Simulation summary

| crystal | space group | system | functional | remark | V/N [Å³ per atom] | lab value |
|---|---|---|---|---|---|---|
| rubidium manganese phosphide RbMnP | #129 | - | LDA | doubtful: this method may have relaxed the cell to another structure than the given one | 24.9 | - |
| ordered PtS1.5Te0.5 | #156 | - | rVV10 | - | 20.7 | - |
| MnSn4 | Fmmm | - | PBEsol | - | 23.8 | - |
| Cr-Pd compound CrPd3 | #139 | P = 2.5 GPa | PBEsol | - | 13.9 | - |
| fergusonite yttrium niobate | - | - | PET-OMat-S (machine-learned potential) | - | 12.7 | volume = 12.36 Å³/atom (diffraction) |
| Fe-Ni compound FeNi | #166 | - | MACE-MPA-0 (machine-learned potential) | - | 11.4 | FeNi (P4/mmm): volume = 11.49 Å³/atom (diffraction) |
| Cr-Fe-Al compound CrFeAl | #107 | - | PBEsol | - | 11.4 | - |
| niobium telluride Nb5Te4 | #87 | uniaxial strain ∥ [001]: +3% | PET-OMat-S (machine-learned potential) | - | 23.1 | unstrained Nb5Te4 (I4/m): volume = 21.63 Å³/atom (diffraction) |
| PbMnTeO6 | #149 | - | PET-OMat-S (machine-learned potential) | not the ground state | 14.2 | - |
| potassium sodium bismuth phosphide K6Na6BiP3 | #8 | - | r2SCAN | - | 30.6 | - |
| Zr-Ni-Ga compound ZrNiGa | #189 | - | r2SCAN | - | 15.5 | - |
| Pb5CdSe3Te3 | P3m1 | -3% biaxial strain in the (11-20) plane | GFN1-xTB (tight binding) | - | 27.0 | - |
| C15 Fe2Zr | #227 | - | r2SCAN | - | 14.9 | volume = 14.83 Å³/atom (diffraction) |
| zirconium nickel germanide ZrNiGe | #129 | P = 15 GPa | PET-OMAD-S (machine-learned potential) | - | 14.2 | - |
| CaSi4O4 | #141 | - | r2SCAN | - | 21.1 | - |
| CrCu3 | Pm-3m | - | PET-OMat-S (machine-learned potential) | not the ground state | 12.7 | - |